{"formula": "trigonal tellurium", "case": "biaxially strained by +1.5% in the (10-10) plane", "xc": "MS2", "strain-induced change in total energy [meV per atom]": 2.511, "⟨σ∥⟩ (tension positive) [GPa]": 0.868}
{"formula": "VPtTe4", "sg": "P2/m", "case": "biaxially strained by +1.2% in the (001) plane", "xc": "DFT-PBEsol", "maximum first-shell bond length around vanadium [Å]": 2.715, "lattice strain perpendicular to the (001) planes [%]": -1.268}
{"formula": "AuVO2", "sg": "R-3m", "xc": "MACE-MPA-0 (machine-learned potential)", "remark": "without LO-TO splitting", "highest Γ-point phonon frequency [cm^-1]": 516}
{"formula": "PbSn4Te5", "sg": "I4/mmm", "xc": "optB86b-vdW", "formation energy from the elements [eV per atom]": -0.34}
{"formula": "TaNb", "sg": "R-3m", "xc": "DFT (LDA)", "remark": "doubtful: it includes the strain energy of another functional's geometry", "formation energy from the elements [eV per atom]": 0.36}
{"formula": "K2NiF4-type dicalcium silicate", "sg": "I4/mmm", "case": "biaxially strained by -1% in the (110) plane", "experimental value": "unstrained Ca2SiO4 (I4/mmm): a = 3.564, c = 11.66 Å (powder); unstrained Ca2SiO4 (β, P21/c): density = 3.3 g/cm³", "xc": "DFT-PBEsol", "a-axis length [Å]": 3.560, "unit cell dimension c [Å]": 11.49, "density [g/cc]": 3.929, "avg. NN distance rNN [Å]": 1.923, "shortest Ca–neighbor distance in the first coordination shell [Å]": 2.261, "maximum first-shell bond length around calcium [Å]": 2.539}
{"formula": "Er2CuAl3", "sg": "R-3m", "case": "uniaxial strain ∥ [0001]: +0.8%", "xc": "DFT (LDA)", "magnetic moment [μB per atom]": 0.81}
{"formula": "LaTiAsO6", "sg": "P312", "xc": "DFT-PBE", "remark": "without LO-TO splitting", "highest Γ-point phonon frequency [cm^-1]": 669}